tetragonal Li4SnS4 (space group I-42m, tetragonal) by PET-OMAD-S (machine-learned potential) (remark: without LO-TO splitting) → highest phonon wavenumber at q = 0 (without LO–TO splitting) 392 1/cm
tetragonal MgSc2Fe (space group P4/mmm, tetragonal), (001) plane strained biaxially by -1% by SevenNet-0 (machine-learned potential) (remark: without LO-TO splitting) → highest phonon wavenumber at q = 0 (without LO–TO splitting) 191 1/cm
hexagonal Ba2TlPCl2 (space group P-6m2, hexagonal), uniaxial [1-100] strain of -2.25%, laterally clamped by MACE-MPA-0 (machine-learned potential) (remark: without LO-TO splitting) → highest phonon wavenumber at q = 0 (without LO–TO splitting) 243 1/cm
Pd2CuSn (space group P4/mmm), at 6 GPa by r²SCAN (remark: without LO-TO splitting) → highest phonon wavenumber at q = 0 (without LO–TO splitting) 219 1/cm
HfNiSn half-Heusler by PBEsol (remark: without LO-TO splitting) → highest phonon wavenumber at q = 0 (without LO–TO splitting) 230 1/cm
trigonal Hg2Pb4SeTe5 (space group P3m1, trigonal) by PBEsol (remark: without LO-TO splitting) → highest phonon wavenumber at q = 0 (without LO–TO splitting) 134 1/cm
B2 PuSe by PBEsol (remark: without LO-TO splitting) → highest phonon wavenumber at q = 0 (without LO–TO splitting) 125 1/cm
tetragonal Ba3ScPt4 (space group P4/mmm, tetragonal) by r²SCAN (remark: without LO-TO splitting) → highest phonon wavenumber at q = 0 (without LO–TO splitting) 201 1/cm
tetragonal CuGaSb (space group I4mm, tetragonal) by rVV10 (remark: without LO-TO splitting) → highest phonon wavenumber at q = 0 (without LO–TO splitting) 118 1/cm
Mn2IrRh2PtAl2 (space group P-4m2) by SevenNet-0 (machine-learned potential) (remark: without LO-TO splitting) → highest phonon wavenumber at q = 0 (without LO–TO splitting) 267 1/cm
Np (space group P4/nmm), +3.6% biaxial strain in the (001) plane by SevenNet-l3i5 (machine-learned potential) (remark: without LO-TO splitting) → highest phonon wavenumber at q = 0 (without LO–TO splitting) 116 1/cm
wolframite InTaO4 (space group P2/c, monoclinic) by PBEsol (remark: without LO-TO splitting) → highest phonon wavenumber at q = 0 (without LO–TO splitting) 804 1/cm [expt.: highest zone-centre phonon 829 cm⁻¹ (powder, Raman scattering)]